{"compound": "WTi3C4", "space_group": "P-6m2", "method": "HSE06 hybrid DFT", "calculated band gap Eg [eV]": 0.00}
{"compound": "CaAl2C2", "space_group": "P-3m1", "system": "at 4 GPa", "method": "HSE06 hybrid DFT", "calculated band gap Eg [eV]": 1.62}
{"compound": "HfTaN", "space_group": "P4/nmm", "method": "r²SCAN+SOC", "calculated band gap Eg [eV]": 0.00}
{"compound": "PbHgS2", "space_group": "P3m1", "method": "HISS", "calculated band gap Eg [eV]": 1.60}
{"compound": "Ba2CaMoO6", "space_group": "C2/m", "method": "N12", "calculated band gap Eg [eV]": 2.26}
{"compound": "TlScCdF6", "space_group": "P312", "system": "on the lattice of CsScCdF6", "method": "DFT-LDA", "calculated band gap Eg [eV]": 4.34}
{"compound": "In5Ga2As3Sb4", "space_group": "R3m", "method": "DFT (PBEsol)", "calculated band gap Eg [eV]": 0.00}
{"compound": "Mg2Si", "space_group": "Fm-3m", "system": "at 6 GPa", "method": "HSE06 hybrid DFT", "calculated band gap Eg [eV]": 0.48, "experimental value": "Mg2Si (Fm-3m) at ambient pressure: band gap 0.77 eV (extrapolated to 0 K)"}
{"compound": "vacancy-ordered double perovskite Rb2PtBr6", "space_group": "Fm-3m", "method": "DFT (PBEsol)", "calculated band gap Eg [eV]": 1.06}
{"compound": "L10 IrMn", "space_group": "P4/mmm", "system": "+1.5% uniaxial strain along [001]", "method": "vdW-DF-C09", "calculated band gap Eg [eV]": 0.00}
{"compound": "Fr5CuO2Po", "space_group": "P4/mmm", "method": "N12-SX", "calculated band gap Eg [eV]": 1.34}
{"compound": "InAlGa2As4", "space_group": "Amm2", "method": "r2SCAN meta-GGA", "calculated band gap Eg [eV]": 0.83}
{"compound": "Ag2PtCuAl2", "space_group": "C2", "system": "on the lattice of Ir2PtCuAl2", "method": "HSE03+SOC", "calculated band gap Eg [eV]": 0.00}
{"compound": "Zr6CSb", "space_group": "R-3", "system": "on the lattice of Ti6CSb", "method": "TM", "calculated band gap Eg [eV]": 0.00}
{"compound": "B2 CoGa", "method": "HSE06 hybrid DFT", "calculated band gap Eg [eV]": 0.00}
{"compound": "BaSb", "space_group": "P-62m", "method": "M05-2X", "calculated band gap Eg [eV]": 2.84}
{"compound": "SrAlPt2Ga4", "space_group": "Amm2", "system": "on the lattice of SrMgPt2Ga4", "method": "TPSS", "calculated band gap Eg [eV]": 0.00}
{"compound": "RbMgSb", "space_group": "P4/nmm", "method": "HSE06 hybrid DFT", "calculated band gap Eg [eV]": 1.64}
{"compound": "LiNbO3-type zinc metagermanate", "method": "r²SCANh", "calculated band gap Eg [eV]": 3.47}
{"compound": "Fe3CoSn8", "space_group": "P422", "method": "BEEF-vdW", "remark": "not the ground state", "calculated band gap Eg [eV]": 0.00}
{"compound": "IrPtGeSi", "space_group": "Pmn21", "method": "HSE06 hybrid DFT", "calculated band gap Eg [eV]": 0.00}
{"compound": "Hf5Cu", "space_group": "P4/mmm", "method": "r2SCAN meta-GGA", "calculated band gap Eg [eV]": 0.00}
{"compound": "KLiO", "space_group": "Cmce", "system": "+1.5% shear strain between [100] and [010]", "method": "evGW0@r²SCAN", "calculated band gap Eg [eV]": 5.06}
{"compound": "AuAg3", "space_group": "P63/mmc", "method": "HSE06 hybrid DFT", "calculated band gap Eg [eV]": 0.00}